At the MACE-MPA-0 (machine-learned potential) level, Na6O2BrI (P4/mmm) (+1% biaxial strain in the (100) plane) shows a cell volume per atom of 21 A^3/atom.
At the PET-OMat-S (machine-learned potential) level, chalcopyrite TlCuSe2 shows a cell volume per atom of 27 A^3/atom. In the lab, TlCuSe2 (I-42d) shows a volume of 24.81 Å³/atom (diffraction).
According to PBEsol, ordered AlSb0.25As0.75 (No. 215) has a cell volume per atom of 25 A^3/atom.
At the PET-OMAD-S+D3(BJ) (machine-learned potential) level, Al2Ga3InN6 (No. 156) (-0.75% biaxial strain in the (0001) plane) shows a cell volume per atom of 11 A^3/atom.